MgSe<sub>3</sub>Zn<sub>2</sub> (Cmc2<sub>1</sub>); DFT-PBEsol; calculated smallest direct gap 1.725 eV
HfO<sub>6</sub>PbSc<sub>2</sub> (R3), on the lattice of Sc2PbTiO6; DFT-PBEsol (remark: without LO-TO splitting); top optical phonon 710 cm⁻¹
RhSr<sub>2</sub> (Fm-3m); hybrid DFT (HSE06); volume 32.9 Å³ per atom
R-31 (CH<sub>2</sub>ClF) (P2<sub>1</sub>), at 1 GPa; rVV10 (remark: without LO-TO splitting); top optical phonon 3137 cm⁻¹
AlSc<sub>2</sub>Tl (Fm-3m); MS2; energy of formation -0.36 eV per atom
Au<sub>2</sub>CNV<sub>4</sub> (P-3m1); DFT (r2SCAN); resistivity at 300 K 29.2 μΩ cm
AgCu<sub>3</sub> (I4/mmm); EAM (force field); volume 13.5 Å³ per atom
TlGa4AlP6 (P3m1); hybrid DFT (HSE06); lowest optical phonon at the zone centre (negative if imaginary) 36.97 cm⁻¹
wurtzite-derived zinc silicon nitride; r2SCAN+D3(BJ) (remark: without LO-TO splitting); top optical phonon 956 cm⁻¹
NiPt<sub>7</sub> (Fm-3m); hybrid DFT (HSE06); lowest optical phonon at the zone centre (negative if imaginary) 77.21 cm⁻¹
InO<sub>2</sub>Pd (R-3m); DFT-PBEsol; elastic Debye temperature 335.4 K
potassium auride oxide (K<sub>3</sub>AuO) (Pm-3m); DFT (r2SCAN); volume 28.6 Å³ per atom [experiment: volume 28.78 Å³/atom (diffraction)]